Simulation summary

strontium monoselenide (space group R3m, No. 160) by r2SCAN meta-GGA → calculated minimum direct band gap 3.151 eV; vs experiment: SrSe (Fm-3m): smallest direct gap = 4.47 eV (single crystal, optical spectra)
Ba2Mg2Bi2O (space group P63/mmc) by N12-SX → calculated minimum direct band gap 1.168 eV